[DFT-PBEsol] AuSbSSe (R3m), at 3 GPa: lattice constant a = 3.948 Å, lattice constant c = 23.04 Å, density = 6.883 g/cm³, mean distance to the nearest neighbour = 2.385 Å, shortest distance from Se to its first shell of neighbours = 2.364 Å, longest distance from Se to its first shell of neighbours = 2.364 Å
[DFT-PBE] BiLi2NbO6 (R3, rhombohedral), +1% uniaxial strain along [0001]: electron effective mass = 0.64 m_e
[PET-OMat-S (machine-learned potential)] CeY (R-3m, rhombohedral): lowest optical phonon at the zone centre (negative if imaginary) = 55.98 cm⁻¹
[DFT-PBEsol] rhombohedral BiAlO3 (R3c): density = 8.573 g/cm³, mean distance to the nearest neighbour = 1.974 Å, lattice constant a = 5.363 Å, lattice constant c = 13.25 Å, mean distance from the Al site to its 6 nearest neighbours = 1.923 Å [observed: density = 8.201 g/cm³ (perovskite, from unit-cell volume), a = 5.375, c = 13.391 Å (powder)]
[PBEsol+U] F4MnZn (P4/mmm, tetragonal): magnetic moment = 0.83 μB/atom
[PBE+D4] wurtzite AlAs: shear modulus (Hill average) = 38.87 GPa, Young's modulus (Hill average) = 99.16 GPa, elastic constant C11 = 131.1 GPa, elastic constant C12 = 51.78 GPa, elastic constant C13 = 36.28 GPa [observed: AlAs (F-43m): shear modulus = 44 GPa, Young's modulus = 116 GPa]
[PBE+D3(BJ)] AsIn3P2 (C222, orthorhombic) (remark: doubtful: it includes the strain energy of another functional's geometry): formation energy = -0.19 eV/atom
[PBE+D3(BJ)] HgMgSeTe (R3m, rhombohedral): volume = 30.5 Å³/atom
[DFT-PBE] ordered Sn0.5Si4.5C (P3, trigonal), -1% biaxial strain in the (0001) plane: electron effective mass = 0.31 m_e
[PBEsol0] C (Fd-3m): computed smallest direct gap = 7.685 eV [observed: smallest direct gap = 7.3 eV (diamond, 298 K)]
[PET-OMat-S (machine-learned potential)] InFe3O6 (R3): shear modulus (Hill average) = 69.08 GPa, Young's modulus (Hill average) = 182.8 GPa, elastic constant C11 = 293.7 GPa, elastic constant C12 = 141.9 GPa, elastic constant C13 = 118.6 GPa, elastic constant C33 = 222.8 GPa
[DFT-PBEsol] FeP (P63/mmc): density = 6.247 g/cm³, mean distance to the nearest neighbour = 2.262 Å, lattice constant a = 3.271 Å, lattice constant c = 4.979 Å, mean distance from the P site to its 6 nearest neighbours = 2.262 Å [observed: FeP (Pnma): density = 6.24 g/cm³ (X-ray)]
[DFT (LDA)] AsBeLi (P4/nmm, tetragonal) (remark: without LO-TO splitting): highest zone-center phonon = 572 cm-1
[DFT-PBE] Fe2O3 (R-3c), -3% uniaxial strain along [0001]: volume = 8.7 Å³/atom [observed: unstrained Fe2O3 (R-3c): volume = 10.04 Å³/atom (diffraction)]
[DFT-PBEsol] C2HfTa3 (P63/mmc, hexagonal): formation energy = -0.51 eV/atom
[PBE+D3(BJ)] NbW3S2Se6 (Cm): volume = 19.5 Å³/atom
[r2SCAN+rVV10] Sc3AlN4 (Pmmm): volume = 10.6 Å³/atom
[rSCAN] MnFe2Ni3 (P4/mmm), +1% biaxial strain in the (001) plane, other dimensions held: density of states within about 0.2 eV of the Fermi level = 0.544 states/eV per atom, spin polarisation near the Fermi level = -44.54 %, largest spin moment on one atom = 3.459 μB
[DFT (LDA)] Bi2LaLiO7 (I-4m2, tetragonal), +1.8% shear strain between [100] and [001]: computed band gap = 0.00 eV
[DFT (r2SCAN)] Cs2PbS3 (Cmcm, orthorhombic) (remark: doubtful: it includes the strain energy of another functional's geometry): formation energy = -0.90 eV/atom
[MEAM (force field)] Mn2FeNi (P4mm), +3% uniaxial strain along [100]: energy relative to the unstrained cell = 4.527 meV/atom, uniaxial stress, positive in tension = 3.779 GPa
[PET-MAD-S 1.6 (machine-learned potential)] Zn2SeTe (R3m), -3% biaxial strain in the (0001) plane, other dimensions held: lowest optical phonon at the zone centre (negative if imaginary) = 50.34 cm⁻¹
[DFT (LDA)] ordered GaSe0.5S0.5 (P-3m1, trigonal): lowest optical phonon at the zone centre (negative if imaginary) = 16.61 cm⁻¹
[rev-vdW-DF2] ordered Ga0.5Al0.5N (R-3m, rhombohedral): volume = 9.1 Å³/atom
[PBE+D3(BJ)] As2Se3 (C2/m, monoclinic), +1% biaxial strain in the (100) plane: computed band gap = 0.45 eV [observed: unstrained As2Se3 (amorphous): optical gap = 1.8 eV (bulk glass)]
[DFT-PBE] NbO4Y (Cmmm, orthorhombic): computed band gap = 2.19 eV [observed: NbO4Y (monoclinic fergusonite, C2/c): band gap = 4.55 eV (powder, UV-vis diffuse reflectance)]
[SevenNet-l3i5 (machine-learned potential)] Cl8HgK4Zn (Pm, monoclinic): volume = 32.4 Å³/atom
[MACE-MPA-0 (machine-learned potential)] AuCoPtSn (F-43m, cubic): formation energy = 0.06 eV/atom
[DFT (LDA)] Al: bulk modulus = 94 GPa [observed: bulk modulus = 75.5 GPa (293 K, 99.99% purity)]
[SevenNet-l3i5 (machine-learned potential)] ordered Ge0.25Si0.75O2 (C2/m, monoclinic), +1% uniaxial strain along [001]: volume = 8.4 Å³/atom
[vdW-DF-cx] CaF2-type CoSi2: density of states within about 0.2 eV of the Fermi level = 0.349 states/eV per atom, mean Fermi velocity = 7.427 10⁵ m/s
[DFT-PBEsol] OTl2, freestanding sheet, +1.5% biaxial strain in its plane: computed smallest direct gap = 0.843 eV